With DFT (r2SCAN), we obtain for a Fe_Co center in cobalt platinum palladium silicide (Co2PtPdSi2) (space group P4mm) (doped with 12.5% iron) a length of lattice vector a of 3.546 Å, a lattice parameter c of 6.043 Å, a mean distance between the dopant and its 12 nearest neighbours of 2.553 Å and a relative change in volume per atom of 0.874 %. With DFT (r2SCAN), we obtain for a Cl_i (q = 0) center in LaSeCl (space group Pnma) (supercell size: 24 atoms) a largest atomic shift in the host crystal of 1.580 Å. With hybrid DFT (HSE06), we obtain for a Si_As center (4-fold site) in yttrium copper arsenide (YCuAs2) (space group C2/m) (1 out of 16) (remark: doubtful: the cells may differ in a second way, such as a distortion that only some of them made, so their differences needn't come from the stated change) an average DOS within approximately ±0.4 eV of the Fermi level of 0.147 states/eV per atom. With DFT (r2SCAN), we obtain for the (001) surface of NiSbS (space group P213) (8.8 Å film) a work function φ of 4.71 eV. With optB86b-vdW, we obtain for the (100) surface of ScIrGa (space group Pnma) (6.3 Å film) a work function φ of 3.36 eV. Calculations on a (11-20) film of ZnAlPS (about 13 Å thick (on the ordered crystal's own axes), with As for the outermost P) with DFT (PBEsol) yield an electron affinity (EA) of 4.09 eV. Calculations on InPS2Se2(100) (space group C2) (film thickness 8.8 Å) with hybrid DFT (HSE06) yield an electron affinity (EA) of 4.02 eV. With r²SCAN+SOC, we obtain for a Ta_Nb center in intermetallic TiNb2Sn (space group P42/mmc) (1 out of 16) (remark: doubtful: it includes the strain energy of another functional's geometry) an energy of substitution of 0.25 eV. Calculations on Sn substituting for Fe in ε-FeSi (space group P213) (6.25% Sn) with DFT (PBEsol) yield a total spin magnetic moment of the cell of 2 Bohr magnetons and a largest single-site spin moment (m_max) of 0.358 Bohr magnetons. With DFT (PBEsol), we obtain for intermetallic RuRh2Ga3(110) (space group P4/mmm) (film thickness 8.5 Å) a work function φ of 4.87 eV. Calculations on an Al_i (q = 0) center in intermetallic NiAg2Al3 (space group P-6m2) (supercell size: 24 atoms) with DFT (PBEsol) yield an average DOS within approximately ±0.4 eV of the Fermi level of 0.337 states/eV per atom. With DFT (r2SCAN), we obtain for a v_In (q = 0) center (site 2 of 2) in In3AlAs2Sb2 (space group Fmm2) (supercell size: 32 atoms) an average outward displacement of the defect's nearest neighbors of -0.312 Å and a largest atomic shift in the host crystal of 0.536 Å. Calculations on a W_Ta center (site 1 of 2) in Ta4SnC2As (space group P-6m2) (1 out of 16) with vdW-DF3-opt2 yield an average DOS within approximately ±0.4 eV of the Fermi level of 0.398 states/eV per atom. Calculations on intermetallic Ta2Ru(001) (space group I4/mmm) (film thickness 19.3 Å) with DFT (r2SCAN) yield an average DOS within approximately ±0.2 eV of the Fermi level of 1.043 states/eV per atom. Calculations on ZrICl (space group C2/m) with rVV10 yield a formation enthalpy of -1.52 eV/atom. Calculations on a v_Te (q = 0) center (site 7 of 9) in a sheet of Hf4ZrSTe9 (supercell size: 30 atoms) with DFT (PBEsol) yield a z_max − z_min of the atomic positions of 4.097 Å, an average outward displacement of the defect's nearest neighbors of 0.379 Å and a largest atomic shift in the host crystal of 0.424 Å. With hybrid DFT (HSE06), we obtain for the (11-20) facet of CaO (calcium oxide) (space group P63/mmc) (film thickness 9.9 Å) an electron affinity (EA) of 1.09 eV. As measured, CaO (Fm-3m) has an electron affinity of 0.8 eV (approximate). Calculations on MgIn2Po4 (space group I-42m) with PET-MAD-S 1.6 (machine-learned potential) yield an elastic modulus C44 of 13.85 GPa, an isotropic Poisson ratio (VRH) of 0.293, a longitudinal sound speed in the polycrystalline material of 2.325 km/s, a transverse elastic wave velocity in the polycrystal of 1.258 km/s and a Debye characteristic temperature from elastic data of 123.9 K. With HISS, we obtain for the (100) facet of calcium hafnium oxide (Ca2HfO4) (space group Pbam) (film thickness 14.2 Å) an electron affinity (EA) of 2.99 eV. Calculations on a Bi_Te center (site 1 of 4) in In7GaTe4Se4 (space group Pm) (1 out of 8) with r²SCAN+D4 (remark: doubtful: it includes the strain energy of another functional's geometry) yield an energy of substitution of 1.54 eV. Calculations on a v_Se (q = 0) center (next to 2 Cd and 2 Zn) in cadmium mercury zinc selenide (Cd2HgZn3Se6) (space group Cm) (36 atoms per supercell, pure elements as reference) with r²SCAN+SOC (remark: doubtful: it includes the strain energy of another functional's geometry) yield an E_form of 2.90 eV. Calculations on BeCd3SeTe3 (space group Cm) with DFT (r2SCAN) yield a formation enthalpy of -0.54 eV/atom. Calculations on 4H-tin disulfide (space group P63mc) with evGW0@r²SCAN yield a theoretical maximum gap around the Fermi energy of 2.368 eV and a theoretical highest occupied to lowest unoccupied eigenvalue gap of 2.368 eV. In experiments on it, the band gap is 2.22 eV (4-layer polytype, optical absorption). With DFT (LDA), we obtain for a Pd_Li center in ilmenite lithium niobate (1 out of 8) a total spin magnetic moment of the cell of 1 Bohr magnetons and a largest single-site spin moment (m_max) of 0.671 Bohr magnetons.